DD-r2SCANH with spin-orbit coupling gives Ga5Al3GeO14 [Cm] an E_g^dir − E_g (DD-r2SCANH) of 0.09 eV.
r2SCAN+rVV10 gives the (102) facet of Mg3Si4O10(O2) [Cc, monoclinic] (remark: perhaps lowered by a distortion) a surface energy γ of 1.53 J m⁻².
r2SCAN+rVV10 gives the (0001) facet of Mo2CCl2 [P-3m1, trigonal] an ionization potential (IP) of 4.79 eV.
HSE06 with spin-orbit coupling where it matters, averaged at 300 K, over all directions gives ordered In0.5Al0.5P [Pmc21, orthorhombic] a ⟨m_h*⟩ (HSE06) of 0.60 m0.
r²SCAN predicts that Cu2SO4 (cuprous sulfate) [Fddd, orthorhombic] has a mass density of 4.21 g/cm^3, a formation energy ΔE_cp relative to the most competing phases of 74 meV atom⁻¹ and a crystal binding energy relative to isolated atoms of 4.13 eV per atom. Experiment gives it a density of 3.605 g/cm³.
r²SCAN gives Sc2NbGaC2 [P63/mmc, hexagonal] a mass density of 5.22 g/cm^3, a formation energy ΔE_cp relative to the most competing phases of -1 meV atom⁻¹, a crystal binding energy relative to isolated atoms of 6.17 eV per atom and an electronic DOS g(E_F) of 0.31 per eV per atom.
r²SCAN predicts that Lu5Ge3 [I4/mcm] has a cell volume per atom of 22.5 Å³/atom.
r2SCAN+rVV10 gives Ba2Ca3Bi3 [P63/mcm, hexagonal] a mass density of 5.59 g/cm^3.
r2SCAN+rVV10 predicts that Al2SnS4 [Pccn, orthorhombic] has an enthalpy of formation of -1.02 eV per atom.
r²SCAN predicts that the (01-18) facet of Ga2Al2C [R-3m, rhombohedral] has a work function Φ of 4.03 eV.
r²SCAN gives Na6Mg7Pt16 [Fm-3m] an enthalpy of formation of -0.43 eV per atom.
GW (G₀W₀@r2SCAN) gives ZnSeO3 [Pnma] (start: r²SCAN) a calculated energy gap of 5.89 eV.
HSE06 predicts that CuHTe [P213, cubic] has a calculated energy gap of 2.23 eV.
HSE06 gives GaNbSi22O48 [C2, monoclinic] a calculated energy gap including spin-orbit interaction of 4.91 eV.
r²SCAN predicts that the (100) facet of Ba (barium metal) [Im-3m, cubic] has a work function Φ of 2.30 eV. Measurements on Ba (Im-3m) find a work function of 2.51 eV (average of reported values).
r²SCAN gives C14 Laves phase KAu2 a cell volume per atom of 22.8 Å³/atom. In experiments on it, the volume is 22.34 Å³/atom (diffraction).
r2SCAN+rVV10 gives Cu2HgSiO4 [I-42m, tetragonal] a net magnetization of 0.05 μB/atom.
r²SCAN predicts that Y2Ru3Si3 [P4/nmm, tetragonal] has a compression modulus of 133 GPa.
r²SCAN gives the (10-1) facet of Bi2In3O5F5 [P-1, triclinic] a surface energy γ of 0.78 J m⁻².
r²SCAN gives V2RuHg [P4/nmm, tetragonal] (remark: the magnetic order is undecided) a net magnetization of 0.52 μB/atom.
r²SCAN gives ordered Sc0.8In0.2N [I4/m, tetragonal] a shear modulus of 146 GPa and a tensile modulus of 354 GPa.
r2SCAN+rVV10 predicts that InVI3 [P63/mmc] has a net magnetization of 0.00 μB/atom.
r2SCAN+rVV10 predicts that TiNb3Se6 [P6322, hexagonal] (remark: the magnetic order is undecided) has a maximum local magnetic moment of 0.83 Bohr magnetons, a μ_0M of 0.06 T, a Fermi-level spin polarization magnitude of 76 % and a FM stabilisation energy against the most favourable competing order of 2 meV per magnetic atom.
r²SCAN gives Ni4GaGe [Pmn21, orthorhombic] a compression modulus of 191 GPa.
r²SCAN predicts that the (100) facet of BiPdO4 [Cmmm, orthorhombic] has a surface energy γ of 0.81 J m⁻².
r2SCAN+rVV10 gives K2InGaTe4 [I-42m, tetragonal] a shear modulus of 14 GPa and a tensile modulus of 35 GPa.
r2SCAN, against HSE06's band edges gives a H_i center in chalcopyrite magnesium germanium phosphide an E_C − E_D of 0.59 eV, a deepest defect energy level (above the VBM or below the CBM, whichever is closer) of 0.59 eV, an acceptor energy level E_A measured from the top of the valence band of 1.52 eV and a defect formation energy of interstitial hydrogen in the +1 charge state for E_F at the top of the valence band of 0.44 eV.
r²SCAN predicts that BaB2O4 (barium borate) [Pbcn, orthorhombic] has a self-trapping energy of the hole polaron of 0.96 eV and a self-trapped hole level depth of 2.30 eV.
r2SCAN+rVV10 predicts that FrPrF4 [Pnma, orthorhombic] has a shear modulus of 27 GPa and a tensile modulus of 70 GPa.
HSE06 predicts that SrIr2P2 [P3221] has a calculated energy gap of 0.62 eV.
r²SCAN predicts that the (001) facet of TaGa2Al [I4/mmm, tetragonal] has a surface energy γ of 1.75 J m⁻².
r2SCAN+rVV10 predicts that the (100) facet of ordered Zr0.25Ti0.75N [Pm-3m, cubic] has a surface energy γ of 1.74 J m⁻².